Computed values

Within SevenNet-0+D3(BJ) (machine-learned potential), S3 Se7 Sn5 in P3m1, No. 156 ((0001) biaxial strain, ε = -1.5%) is found to have an energy relative to the unstrained structure of 3.705 meV atom⁻¹ and an average in-plane normal stress (+ tensile, − compressive) of -1.598 GPa.
Ruddlesden–Popper Ba₃Zr₂O₇ was studied in MACE-MPA-0 (machine-learned potential), where its mean atomic volume equals 16.7 A^3/atom.
Within PET-OMAD-S (machine-learned potential), IrNiGe2 in Pmn21 (+3% biaxial strain in the (001) plane) is found to have a mean atomic volume of 14.7 A^3/atom.
ZrO2 in P42/nmc was studied in RPBE (remark: without LO-TO splitting), where its ω_max(Γ) equals 613 cm-1. When it is measured, the highest zone-centre phonon is 648 cm⁻¹ (tetragonal, powder, Raman spectroscopy).
Cd1 P2 Sn1 in P3m1, No. 156 was studied in GGA-PBE, where its N(E) within ~0.2 eV of E_F equals 0.132 states/eV per atom.
Within GGA-PBEsol, Bi1 Na1 in P4/mmm, No. 123 is found to have an E_form of -0.32 eV per atom. Experimentally, it has a formation enthalpy of -15.6 kcal/mol (298 K).
Within SevenNet-0 (machine-learned potential), Ga2 N5 Sc2 Y1 in Immm, No. 71 is found to have an E_form of -1.12 eV per atom.
Re1 Se4 V1 in P6̄m2, No. 187 was studied in PBE+D3(BJ), where its E_form equals -0.42 eV per atom.
Within LDA, PbCaZr2O6 in P4/mmm is found to have a computed minimum vertical band gap of 2.915 eV.
Within SevenNet-0 (machine-learned potential), Ge4 V1 Zr1 in F222, No. 22 is found to have an incompressibility of 118 GPa.
Within LDA, a free-standing 2D crystal of Pb2 Se1 Te1 is found to have a computed minimum vertical band gap of 0.741 eV.
V₅B₂Si T2 phase (uniaxial strain ε = +2% along [110]) was studied in MACE-MPA-0 (machine-learned potential), where its mean atomic volume equals 11.5 A^3/atom. As measured, unstrained V5B2Si (I4/mcm) has a volume of 11.38 Å³/atom (diffraction).
Within GGA-PBE, Zr2MoRu3Si3 in Amm2 (remark: doubtful: it includes the strain energy of another functional's geometry) is found to have an E_form of -0.73 eV per atom.
Nb1 O7 Sc1 Y2 in Cm, No. 8 ((010) biaxial strain, ε = +2.4%) was studied in PET-OMAD-S (machine-learned potential), where its mean atomic volume equals 15.8 A^3/atom.
A free-standing 2D crystal of S4 Ta1 W1 (biaxially strained in plane by +3.6%) was studied in r²SCAN (remark: without LO-TO splitting), where its ω_max(Γ) equals 397 cm-1.
La1 O4 Ta1 in Cmc2₁, No. 36 was studied in GGA-PBE, where its E_form equals -3.26 eV per atom.
cinnabar HgTe was studied in r²SCAN (remark: doubtful), where its ε_∞ (isotropic average) equals 12.14 and its mean long-wavelength refractive index equals 3.484. In the lab, HgTe (F-43m) shows an electronic permittivity of 15.2 (300 K) and a refractive index of 3.7.
Mg3 S2 Se1 in Immm, No. 71 was studied in GGA-PBEsol, where its ρ equals 3.267 g/cm^3, its mean nearest-neighbour distance equals 2.593 Å, its lattice constant a equals 3.722 Å, its lattice parameter b equals 5.276 Å, its length of lattice vector c equals 11.18 Å and its ⟨d_NN⟩ (Mg site, 6-fold coordination) equals 2.636 Å.
Within MACE-MPA-0 (machine-learned potential), Al1 In1 O3 in R3m, No. 160 is found to have an E_form of -2.41 eV per atom.
Within r²SCAN, PbMg4SeTe4 in R3m is found to have an electron effective mass m* of 0.74 m_e.
magnetite (Fe3O4) in Fd-3m (-0.8% biaxial strain in the (001) plane) was studied in GGA-PBEsol (remark: doubtful), where its N(E) within ~0.4 eV of E_F equals 0.450 states/eV per atom.
Si6 Ta1 Ti1 V1 in P2, No. 3 ((001) biaxial strain, ε = -3%) was studied in GGA-PBE, where its N(E) within ~0.2 eV of E_F equals 0.275 states/eV per atom, its energy relative to the unstrained structure equals 35.81 meV atom⁻¹ and its average in-plane normal stress (+ tensile, − compressive) equals -14.49 GPa.
Al2 Ba1 O6 Sn1 in R32, No. 155 was studied in SevenNet-0+D3(BJ) (machine-learned potential), where its wavenumber of the lowest-lying optical phonon at the Brillouin zone centre (negative if imaginary) equals -217.9 cm-1.
Within GGA-PBEsol, a free-standing 2D crystal of Ga3 H2 N3 is found to have an electron effective mass m* of 0.47 m_e.